r2SCAN run on CsCl-type DyMg, (110) slab finished: surface energy per unit area = 1.04 J m-2
r2SCAN run on BaNiGe3 (I4mm) finished: calculated energy gap = 0.00 eV
r2SCAN run on BeTi (Pm-3m, No. 221), (110) slab finished: E_vac − EF = 4.10 eV
r2SCAN run on NPSr3 (Pm-3m, No. 221) finished: total magnetic moment per atom = 0.00 μB per atom
r2SCAN+rVV10 run on CaTh3N4 (Cmmm) finished: shear modulus G = 84 GPa, modulus of elasticity = 216 GPa
r2SCAN+rVV10 run on CdCu2S2SiTe2 (Fmm2, No. 42) finished: crystallographic density Dx = 5.31 g/cm^3, decomposition energy (negative if stable) = 73 meV per atom, atomisation energy per atom = 3.55 eV atom⁻¹
r2SCAN run on Mn3CoSi4 (R3) finished: total magnetic moment per atom = 0.78 μB per atom
HSE06 run on O9Sc4Sr3 (R3, No. 146) finished: total magnetic moment per atom = 0.00 μB per atom
r2SCAN run on orthorhombic CaCl2 (Pnnm) finished: enthalpy of formation = -2.74 eV atom⁻¹ [experiment: formation enthalpy = -795.7 kJ/mol (298 K, experimental value from the JANAF tables)]
r2SCAN+rVV10 run on Ga3Te (R-3m, No. 166) finished: crystallographic density Dx = 6.35 g/cm^3, decomposition energy (negative if stable) = 202 meV per atom, atomisation energy per atom = 2.91 eV atom⁻¹, N(EF) = 0.38 per eV per atom
r2SCAN run on O2RbSc (P6_3/mmc, No. 194) finished: enthalpy of formation = -2.94 eV atom⁻¹
r2SCAN run on CdCsNaS2 (I-4m2, No. 119) finished: atomic volume = 28.1 Å^3/atom